Calculated properties

r2SCAN+rVV10 gives Co(Cu) in BaCu2O2 (No. 141) (substituted fraction x = 1/12) a substitution energy of 0.32 eV.
r2SCAN+SOC predicts that ZrTi4Ir (C2/m) has a DOS within ~0.4 eV of EF of 1.032 states/eV per atom.
r2SCAN gives a (11-20)-oriented surface of MgZn2P2 (No. 164) (thickness t = 9.8 Å) a CBM depth below vacuum of 3.80 eV.
HSE06 gives a (010)-oriented surface of BaScCuSe3 (No. 11) (thickness t = 6.0 Å) a surface energy γ of 0.66 J m-2.
HSE06+D3(BJ) predicts that Mg(Bi) in tetradymite-type Bi2Te2Se (No. 166) (substituted fraction x = 1/14) has a calculated maximum gap around the Fermi energy of 0.666 eV and a calculated occupied-unoccupied gap of 0.000 eV. In experiments on undoped Bi2Te2Se (kawazulite, rhombohedral tetradymite-type, R-3m), the band gap is 0.3 eV (single crystal, 295 K, infrared reflectance with Kramers-Kronig analysis).
PBEsol predicts that PbCd2STe2 (No. 156) has an atomic volume of 34.4 Å^3/atom.
HSE06 predicts that a (110)-oriented surface of MgRu2Al3 (No. 123) (thickness t = 8.7 Å) has a WF of 4.42 eV.
PBEsol gives Hg2Zn5S4Se3 (No. 8) a calculated occupied-unoccupied gap of 0.000 eV.